Simulation summary

[GGA-PBEsol] CrPt7 (Fm-3m), iron substitutional on platinum (FePt) (next to 12 Pt), x_Fe = 3.57%: lattice constant a = 7.773 Å, mean distance from the doped site to its 12 nearest neighbours = 2.708 Å, change in volume per atom = -0.808 %
[GGA-PBEsol] Al4HfZr2C6(10-11) surface (R-3m), film thickness 8.6 Å: work function = 4.0 eV
[HISS+SOC] RuSbAs (P21/c), (110) surface, 12.4 Å film (remark: doubtful): ionization energy = 5.1 eV
[MEAM (force field)] MnFe2Ni2(110) surface (P4/mmm), film thickness 3.5 Å: surface energy = 2.0 J/m2
[MACE-MPA-0 (machine-learned potential)] AgAlSe2 (silver aluminum selenide) (R-3m): volume = 24 Å³/atom; vs experiment: AgAlSe2 (I-42d): volume = 23.83 Å³/atom (diffraction)
[mBEEF] SrLaIn (P63/mmc), (11-20) surface, 11.2 Å film (remark: doubtful: it includes the strain energy of another functional's geometry): surface energy = 0.8 J/m2
[GGA-PBEsol] In4GaAs5 (I-4): shear modulus (Hill average) = 28.74 GPa, Young's modulus (Hill average) = 74.00 GPa, elastic constant C11 = 90.06 GPa, elastic constant C12 = 38.39 GPa, elastic constant C13 = 45.31 GPa, elastic constant C33 = 83.66 GPa
[HSE] MgZn2SSe2 (I-4m2), (100) surface, 6.0 Å film: surface energy = 0.5 J/m2
[HSE] scheelite zirconium germanate, tellurium substitutional on germanium (TeGe), 1 out of 4: calculated widest gap near the Fermi level = 3.673 eV, calculated gap between filled and empty levels = 3.673 eV
[GGA-PBEsol] YRh2Zn4(100) surface (P42/mnm), film thickness 3.7 Å: calculated band gap = 0.0 eV
[GGA-PBEsol] RhAgF6 (R-3), bismuth substitutional on silver (BiAg), 1 out of 4: density of states within about 0.4 eV of the Fermi level = 0.628 states/eV per atom, spin polarisation near the Fermi level = -44.78 %, net spin moment of the cell = 5.993 μB, largest spin moment on one atom = 0.794 μB
[GGA-PBEsol] Hf4Fe(100) surface (I4/m), film thickness 7.7 Å: net moment = 0.0 μB/atom
[r²SCAN] B2 iron monosilicide, titanium substitutional on silicon (TiSi), 1 out of 16 (remark: doubtful: the average over energy may be far from the value at the Fermi level itself, and can even change the other way): density of states within about 0.4 eV of the Fermi level = 0.475 states/eV per atom
[rSCAN] Rb5CuBiSb (R3m) (remark: doubtful: it includes the strain energy of another functional's geometry): energy of mixing from Rb5CuSb2 and Rb5CuBi2 in the R-3m structure = 0.574 meV/atom
[AM05] Al2B6N5P3 (P3m1): calculated gap between filled and empty levels = 0.134 eV
[r²SCAN] SrMg5 (P6/mmm), lead substitutional on magnesium (PbMg) (6-fold site), x_Pb = 3.33%: change in volume per atom = 0.185 %
[r²SCAN] Mg6Rh2Pd (P-3m1), silver substitutional on magnesium (AgMg) (next to 3 Mg, 1 Pd and 3 Rh), 1 out of 24: substitution energy = 0.5 eV
[HSE] La3Rh4Ga2(010) surface (C2/m), film thickness 6.3 Å: calculated band gap = 0.0 eV
[GGA-PBEsol] SnZrS3(010) surface (Pnma), film thickness 7.4 Å: electron affinity = 4.5 eV
[r²SCAN] PtAu4Ag(010) surface (Cmc21), film thickness 22.1 Å: density of states within about 0.2 eV of the Fermi level = 0.336 states/eV per atom
[r²SCAN] Ba2NbMoO6 (Fm-3m), Ga substituting for Mo, 1 in 4: density of states within about 0.4 eV of the Fermi level = 0.092 states/eV per atom, spin polarisation near the Fermi level = 35.02 %, net spin moment of the cell = 8.779 μB, largest spin moment on one atom = 1.683 μB
[r²SCAN] Li3SbNi2O6(010) surface (C2/m), film thickness 13.4 Å: surface energy = 1.4 J/m2
[PET-OMAD-S (machine-learned potential)] TiHfNbC3 (I4mm): energy of formation = -0.9 eV/atom
[r²SCAN] ScPd4As2(001) surface (P42/mnm), film thickness 4.0 Å: mean distance to the nearest neighbour = 2.475 Å, distance between the film's outermost nuclei = 2.391 Å, shortest distance between two atoms = 2.433 Å